HSE06+D3 gives Ag2Ga2SeTe3 (C2) a net magnetization of 0.00 μ_B/atom. DFT (r2SCAN) predicts that Ag2CuPS4 (I-4) has a net magnetization of 0.00 μ_B/atom. DFT (r2SCAN) predicts that Ba5Nb4O15 (P-3m1) has a net magnetization of 0.00 μ_B/atom. DFT (r2SCAN) predicts that Ba4Cd3Sn (R-3m) has a net magnetization of 0.00 μ_B/atom. DFT (r2SCAN) gives SiSr2Zn3 (Fmmm) a net magnetization of 0.00 μ_B/atom. DFT (r2SCAN) gives ZrMn6Ga2Sn4 (P6/mmm) a net magnetization of 0.00 μ_B/atom. r²SCAN+rVV10 predicts that Rb2Pb(SeO3)2 (R-3m) has a net magnetization of 0.00 μ_B/atom. r²SCAN+rVV10 predicts that BiKP2S6 (P21) has a net magnetization of 0.00 μ_B/atom. DFT (r2SCAN) gives As3InRh4 (Pm) a net magnetization of 0.00 μ_B/atom. DFT (r2SCAN) gives Nb5H4 (Cccm) a net magnetization of 0.00 μ_B/atom. r²SCAN+U gives CaO9V4 (P4/n) (remark: the magnetic order is undecided) a net magnetization of 0.00 μ_B/atom. DFT (r2SCAN) predicts that Ba4Nb4O11 (P4/mmm) has a net magnetization of 0.00 μ_B/atom. DFT (r2SCAN) gives Mn2FeSbO6 (Pc) (remark: the magnetic order is undecided) a net magnetization of 0.00 μ_B/atom. Experiment gives Mn2FeSbO6 (ilmenite-type, Fe/Sb disordered, R-3) a saturation moment per atom of 0.435 μB (ceramic, 10 K, SQUID magnetometry). DFT (r2SCAN) gives Cu2SnZr (Fm-3m) a net magnetization of 0.00 μ_B/atom. DFT (r2SCAN) gives O8P2SrZr (P-1) a net magnetization of 0.00 μ_B/atom. r²SCAN+rVV10 gives CdCu2GeSe3Te (Cm) a net magnetization of 0.00 μ_B/atom. DFT (r2SCAN) predicts that InTe4Zr2 (P2/m) has a net magnetization of 0.00 μ_B/atom. DFT (r2SCAN) predicts that CN2O2Ti5 (C2/m) has a net magnetization of 0.00 μ_B/atom. DFT (r2SCAN) predicts that BPSi2 (P-4m2) has a net magnetization of 0.00 μ_B/atom. DFT (r2SCAN) gives GaGeMn2 (I4mm) a net magnetization of 0.01 μ_B/atom. DFT (r2SCAN) predicts that antiperovskite Sr3SbN (Pm-3m) has a net magnetization of 0.00 μ_B/atom. r²SCAN+rVV10 predicts that GeIn2Se (I-42d) has a net magnetization of 0.00 μ_B/atom. DFT (r2SCAN) gives Al2GeMgN4 (I-4) a net magnetization of 0.00 μ_B/atom. DFT (r2SCAN) predicts that H6LiRb2Ru (P-3m1) (remark: the magnetic order is undecided) has a net magnetization of 0.10 μ_B/atom. DFT (r2SCAN) gives beta1-NiZn (P4/mmm) a net magnetization of 0.00 μ_B/atom. DFT (r2SCAN) predicts that C15 LaRu2 (remark: the magnetic order is undecided) has a net magnetization of 0.00 μ_B/atom. r²SCAN+rVV10 predicts that O4VZn2 (P4122) (remark: the magnetic order is undecided) has a net magnetization of 0.14 μ_B/atom. hybrid DFT (HSE06) predicts that BaO6W2 (Cmcm) has a net magnetization of 0.10 μ_B/atom. DFT (r2SCAN) gives FeGe3Sc3 (C2/m) a net magnetization of 0.00 μ_B/atom. DFT (r2SCAN) gives Ba2CaRh (Immm) a net magnetization of 0.00 μ_B/atom. DFT (r2SCAN) gives BaGa5Ni2 (Immm) a net magnetization of 0.00 μ_B/atom. DFT (r2SCAN) gives ZrNi2Al5 (I4/mmm) a net magnetization of 0.00 μ_B/atom.